First-principles data

SevenNet-0 (machine-learned potential) predicts that KNaSb2O6 (space group R3, rhombohedral) has a volume per atom of 15 Å^3/atom.

DFT (PBEsol) gives Zn3SnSSe2Te (space group Pmm2, orthorhombic) a ρ of 6.324 g/cm³, an average nearest-neighbor distance ⟨d_NN⟩ of 2.641 Å, a lattice constant a of 3.858 Å, a unit-cell parameter b of 5.536 Å, a cell length c of 7.774 Å and a mean distance between the zinc site and the 6 closest atoms of 2.725 Å.

r²SCAN+D3(BJ) gives ZrSn2S6 (space group C2/m, monoclinic) (under biaxial strain of -2.25% in the (001) plane) a volume per atom of 22 Å^3/atom.

DFT (PBE) predicts that InAlN2 (space group Pna21) has a calculated minimum direct energy gap of 1.520 eV. When Al0.5In0.5N (alloy, wurtzite, P63mc) is measured, the optical gap is 2.56 eV (film, sputtered on sapphire, degenerate n-type 10^20-10^21 cm-3, Burstein-Moss shifted).

DFT (PBEsol) gives KAgBr2 (space group P-3m1, trigonal) (under biaxial strain of -1.5% in the (0001) plane) a strain along the (0001) plane normal of 1.310 %.

GLLB-SC predicts that CaCdF4 (space group R-3m) (+1.5% biaxial strain in the (10-10) plane) (remark: doubtful) has a harmonic average of the effective mass of holes over crystal directions of 2.035 m₀.

SevenNet-0 (machine-learned potential) gives GaBAs2 (space group R3m, rhombohedral) (same cell size and shape as GaBP2) a lowest Γ-point phonon frequency excluding acoustic modes (imaginary reported as negative) of 79.78 cm⁻¹.

r2SCAN meta-GGA gives TiNbS3Se (space group P3m1, trigonal) an average DOS within approximately ±0.4 eV of the Fermi level of 0.516 states/eV per atom.

PET-OMat-S (machine-learned potential) predicts that α-WO3 (space group P4/nmm, tetragonal) has a volume per atom of 14 Å^3/atom. Experimentally, WO3 (P4/nmm) has a volume of 13.83 Å³/atom (diffraction).

DFT (PBE) gives CuFeCoAu (space group Pmm2) (+1.6% biaxial strain in the (001) plane) a largest Au–ligand distance in the first coordination shell of 3.074 Å and a strain along the (001) plane normal of -2.624 %.

r2SCAN meta-GGA gives hexagonal WC (space group P-6m2, hexagonal) (under biaxial strain of +1% in the (0001) plane) a volume per atom of 11 Å^3/atom. When unstrained WC (P-6m2) is measured, the volume is 10.38 Å³/atom (diffraction).

PET-OMat-S (machine-learned potential) predicts that K2PtBr4 (space group P4/mmm) (+0.8% biaxial strain in the (001) plane) has a lowest Γ-point phonon frequency excluding acoustic modes (imaginary reported as negative) of 39.06 cm⁻¹.

r2SCAN meta-GGA predicts that WMoC2 (space group Pmm2, orthorhombic) has an average DOS within approximately ±0.2 eV of the Fermi level of 0.173 states/eV per atom and a Fermi-surface average of v_F of 5.041 10⁵ m/s.

DFT (PBE) gives Ge3Si3N8 (space group R3, rhombohedral) (under biaxial strain of -0.5% in the (0001) plane) a strain along the (0001) plane normal of 0.237 %.

DFT-LDA predicts that AuCd3 (space group Pm-3m) (-1.6% biaxial strain in the (001) plane) has a calculated E_g of 0.0 eV.

DFT-LDA predicts that ScSbSe2Te (space group R3m, rhombohedral) has an electron band mass of 1.06 m₀.